Ba3V2O8 (R-3m) / PBE0 / calculated least direct gap 6.43 eV; vs experimental value: optical gap 4.0 eV (rhombohedral, fundamental absorption boundary, optical absorption)
spinel CdIn₂S₄, on the r2SCAN structure / r²SCAN with independent particles and HSE06's gap / electronic permittivity 6.19; vs experimental value: electronic permittivity 6.5
NiSO₄ (Cmcm) / DFT-PBE (remark: in its own antiferromagnetic order) / net moment 0.0 μB/atom
MoPt2-type VPt2 (Immm) / DFT-r2SCAN / energy of formation -0.6 eV/atom; vs experimental value: formation enthalpy -111.6 kJ/mol (direct synthesis calorimetry at 1473 K)
pyrite FeS₂ / revPBE+D3 / volume 13 Å³/atom; vs experimental value: volume 13.25 Å³/atom (295 K, diffraction)
TlAsSe₂ (P2₁/c) / HSE06, corrected for spin-orbit coupling (remark: it relaxed far from the starting structure) / calculated band gap 1.7 eV
CsCl-type CsAu (Pm-3m) / rev-vdW-DF2 / lattice constant a 4.240 Å; vs experimental value: a = 4.263 Å (CsCl type)
TiOBr (Pmmn), on the r2SCAN+U+rVV10 structure / B3LYP / calculated band gap 2.4 eV; vs experimental value: band gap 2.0 eV (single crystal, transmittance edge)
Na₂CdGe₂S₆ (Cc), on the r2SCAN structure / G₀W₀@r²SCAN / calculated least direct gap 4.07 eV
Ba2V2Te2O11 (P21/m), on the r2SCAN structure / LC-ωPBE / calculated least direct gap 9.92 eV
B2 TiRu (Pm-3m) / B3LYP / lattice constant a 3.086 Å; vs experimental value: a = 3.06 Å (CsCl type)
β-NaBH₄ (P4₂/nmc) / B3LYP / volume 9 Å³/atom
tetragonal scheelite BiVO₄ / DFT (LDA) (remark: of the electrons alone, at long wavelengths) / refractive index 2.71 / birefringence 0.231; vs experimental value: BiVO4 (phase not stated): refractive index 2.45 (at 670 nm, mean index)
BaHgS₂ (Pmc2₁) / revTPSS / lattice constant a 4.254 Å / lattice constant b 14.388 Å / lattice constant c 7.359 Å; vs experimental value: a = 4.217, b = 14.409, c = 7.335 Å (296 K, diffraction, on the paper's own axes)
B1 CaTe / B3LYP / calculated band gap 3.0 eV; vs experimental value: optical gap 4.1 eV
CuFeS₂ (I-42d) / revPBE (remark: without LO-TO splitting) / top optical phonon 341 cm-1
AlVTe2O8 (P21/c), on the r2SCAN+rVV10 structure / CAM-B3LYP / calculated band gap 7.0 eV; vs experimental value: band gap 2.9 eV (UV-vis diffuse reflectance)
Zn₂In₂S₅ (R3m) / vdW-DF2 / volume 25 Å³/atom; vs experimental value: volume 22.00 Å³/atom (diffraction)
chalcopyrite-type ZnSiP₂ / HSEsol / static permittivity 11; vs experimental value: static permittivity 11.2
Pb₇O₄(BO₃)Br₃ (C2/c) / DFT-HSE06 / energy of formation -1.3 eV/atom
rock-salt ZrN (Fm-3m) / revPBE+D3 / lattice constant a 4.543 Å; vs experimental value: a = 4.6 Å (fcc)
Bi₂Ge₃O₉ (P6₃/m) / r²SCAN+D4 / elastic constant C33 84.0 GPa / elastic constant C44 31.3 GPa / elastic constant C66 48.2 GPa
Pb2O3 (P21/c) / DFT-r2SCAN / volume 16 Å³/atom; vs experimental value: volume 15.28 Å³/atom (diffraction)
cubic Heusler Ni₂MnGa / DFT-PBEsol / lattice constant a 5.711 Å; vs experimental value: a = 5.835 Å (L21, powder, X-ray diffraction)